| formula | symmetry | system | theory | computed band gap [eV] | experiment |
|---|---|---|---|---|---|
| MgInAlO<sub>4</sub> | Imma | - | HSE06@PBE | 4.28 | - |
| Pt4GeSi3 | Pmn21 | +2.4% biaxial strain in the (010) plane | DFT (PBEsol) | 0.00 | - |
| Sr2PH | P3m1 | - | HSE06 hybrid DFT | 2.26 | - |
| Al3InP4 | P-43m | -0.5% uniaxial strain along [001] | PBE+D3(BJ) | 1.70 | - |
| HfZrSe<sub>4</sub> | Pc | - | DFT (PBEsol) | 0.26 | - |
| Mg<sub>2</sub>CdZnTe<sub>4</sub> | P3m1 | P3m1 ordering, 10% unlike pairs | HSE06+D3(BJ) | 2.12 | - |
| SnSiO<sub>4</sub> | Cmmm | (001) biaxial strain, ε = -3% | DFT (PBE) | 2.32 | - |
| LiInAuSn | F-43m | - | optB88-vdW | 0.00 | - |
| demicheleite-(Cl) (BiSCl) | - | uniaxially strained by +3% along [010] | optB88-vdW | 1.65 | unstrained BiSCl (Pnma): band gap 1.89 eV (experimental value quoted from Springer Materials) |
| Sn<sub>2</sub>S<sub>3</sub>Se | Pmc2<sub>1</sub> | uniaxially strained by +2% along [010] | HSE06@PBE | 1.27 | - |
| rutile SnO<sub>2</sub> | - | - | PBEsol0 | 3.03 | band gap 3.5 eV (n-type electrode) |
| K2Na2H4SeS3 | Cm | - | HSE03 | 3.72 | - |
| 4H-ZnS | - | (0001) biaxial strain, ε = +0.8% | DFT (PBEsol) | 2.08 | unstrained ZnS (4H, P63mc): band gap 3.85 eV |
| BaSrHfSnO<sub>6</sub> | Pmmm | uniaxially strained by +1.6% along [010] | DFT-LDA | 3.11 | - |
| TiMoRh<sub>3</sub>Co<sub>3</sub> | P4mm | (001) biaxial strain, ε = +1.6% | SCAN | 0.00 | - |
| Cu<sub>2</sub>GaAlTe<sub>4</sub> | I-4 | uniaxially strained by +2.4% along [100] | PBE+D3(BJ) | 0.34 | Cu2GaAlTe4 (alloy, I-42d): band gap 1.42 eV (nanostructure) |